Formula & Space group & System & Theory & Remark & Result & experiment \\
\hline
boron nitride & P$\bar{6}$m2 & started as WC type & GFN1-xTB (tight binding) & - & volume 6.1 Å³ per atom & BN (F-43m): volume = 5.91 Å³/atom (diffraction) \\
zinc silicon nitride & P3m1 & at 6 GPa & MACE-MPA-0 (machine-learned potential) & - & volume 10.5 Å³ per atom & - \\
Ti$_{3}$ZrN$_{4}$ & R$\bar{3}$m & +3% biaxial strain in the (0001) plane, other dimensions held & PBE & - & density of states within about 0.2 eV of the Fermi level 0.449 states/eV per atom; energy relative to the unstrained cell 32.60 meV/atom; mean in-plane stress, positive in tension 16.08 GPa & - \\
Al1 Ga1 In2 Se6 & Cm & - & HSE06@PBE & - & calculated band gap 0.98 eV & - \\
In$_{4}$CuAg & I422 & +2% uniaxial strain along [001] & vdW-DF-C09 & doubtful & energy relative to the unstrained cell 1.244 meV/atom & - \\
TlMn$_{2}$S$_{2}$ & I4/mmm & - & PBEsol & - & density 7.321 g/cm³; mean distance to the nearest neighbour 2.408 Å; lattice constant a 3.629 Å; lattice constant c 13.03 Å; mean distance from the Mn site to its 4 nearest neighbours 2.192 Å & - \\
Sn$_{3}$Y & Fm$\bar{3}$m & at 1 GPa & PBEsol & - & lowest optical phonon at the zone centre (negative if imaginary) 79.01 cm⁻¹ & - \\
Hg3S2Se & P-3m1 & - & PBEsol & - & volume 21.2 Å³ per atom & - \\
Ti$_{2}$CN & P$\bar{3}$m1 & +2.25% uniaxial strain along [0001], other dimensions held & PBEsol & - & density of states within about 0.2 eV of the Fermi level 0.416 states/eV per atom; mean Fermi velocity 3.730 10⁵ m/s & - \\
Janus SnSSe & - & -1.2% biaxial strain in the (0001) plane & HSE06@PBE & - & calculated smallest direct gap 2.108 eV & - \\
MoTi & Cmmm & +0.5% uniaxial strain along [010] & LDA & - & lowest optical phonon at the zone centre (negative if imaginary) 182.4 cm⁻¹ & - \\
Hf$_{2}$ZnCdO$_{6}$ & R3 & - & LDA (VWN) & - & calculated smallest direct gap 3.462 eV & - \\
TiTaWAl9 & Fmm2 & - & PET-OMat-S (machine-learned potential) & - & shear modulus (Hill average) 88.94 GPa; Young's modulus (Hill average) 216.2 GPa; Poisson's ratio (Hill average) 0.215; longitudinal speed of sound in a polycrystal 6.491 km/s; transverse speed of sound in a polycrystal 3.911 km/s; elastic Debye temperature 515.3 K & - \\
CoCu & Cm & - & PET-OMat-S (machine-learned potential) & - & formation energy 0.12 eV per atom & - \\
zincblende gallium antimonide & F$\bar{4}$3m & -2% biaxial strain in the (001) plane & LDA & doubtful: the gap is so narrow that the bands may be crossed or inverted & calculated band gap 0.13 eV & unstrained GaSb (cubic, F-43m): band gap = 0.72 eV (300 K) \\
Ta & Im-3m & - & RPBE & - & volume 18.6 Å³ per atom & volume = 18.01 Å³/atom (diffraction) \\
Sn$_{2}$SSe & - & free-standing 2D crystal, on the lattice of Ge2SSe & LDA & - & electron affinity 3.45 eV & - \\
Pb$_{2}$GeS$_{3}$ & P3m1 & on the lattice of Pb2GeSe3 & PBEsol & - & mean electron effective mass 0.26 electron masses & - \\
TiZr3O8 & P2/m & - & vdW-DF2 & doubtful: it includes the strain energy of another functional's geometry & formation energy -3.69 eV per atom & - \\
Se & Pmma & -1.5% biaxial strain in the (001) plane & r2SCAN+D4 & - & density of states within about 0.2 eV of the Fermi level 0.396 states/eV per atom; mean Fermi velocity 10.92 10⁵ m/s & - \\
hafnium germanate & P$\bar{4}$m2 & - & GW (G0W0 from PBE) & - & calculated band gap 2.35 eV & - \\
silicon dioxide & P6$_{2}$22 & +2% biaxial strain in the (10-10) plane & r2SCAN & - & volume 13.9 Å³ per atom & unstrained SiO2 (P6222): volume = 13.23 Å³/atom (diffraction) \\
Hf$_{3}$GeO$_{8}$ & P$\bar{4}$m2 & - & HSE06 & - & calculated band gap 2.63 eV & - \\
Li2SnF6 & P-31m & - & PBE+D3(BJ) & - & elastic constant C33 121.6 GPa; elastic constant C44 48.17 GPa; Poisson's ratio (Hill average) 0.244; longitudinal speed of sound in a polycrystal 5.255 km/s; transverse speed of sound in a polycrystal 3.059 km/s; elastic Debye temperature 455.2 K & - \\
AlIn$_{3}$O$_{6}$ & Cm & - & MACE-MPA-0 (machine-learned potential) & - & lowest optical phonon at the zone centre (negative if imaginary) 55.91 cm⁻¹ & - \\
SiGe & Pmma & -2.4% uniaxial strain along [001], other dimensions held & PBEsol & - & lowest optical phonon at the zone centre (negative if imaginary) 87.54 cm⁻¹ & - \\
Cu$_{2}$NiCo$_{2}$ & R3m & -1% biaxial strain in the (0001) plane & MACE-MPA-0 (machine-learned potential) & - & energy relative to the unstrained cell 2.702 meV/atom; mean in-plane stress, positive in tension -3.916 GPa & - \\
Ni$_{3}$PtSi$_{4}$ & Pm & - & PBEsol & - & shortest distance from Pt to its first shell of neighbours 2.366 Å; longest distance from Pt to its first shell of neighbours 2.751 Å & - \\
tetragonal BaTiO3 & P4mm & -1.2% biaxial strain in the (001) plane & RPBE & - & volume 14.0 Å³ per atom & unstrained BaTiO3 (P4mm): volume = 12.85 Å³/atom (diffraction) \\
Ge$_{4}$SSe$_{3}$ & Pm & -3% biaxial strain in the (001) plane & LDA & - & volume 20.2 Å³ per atom & - \\
AlInYN$_{3}$ & Imm2 & - & PET-OMat-S (machine-learned potential) & - & volume 12.2 Å³ per atom & - \\
Ga$_{4}$Se$_{3}$S & P3m1 & +2% uniaxial strain along [1-100] & PET-OMat-S+D3(BJ) (machine-learned potential) & - & volume 23.9 Å³ per atom & - \\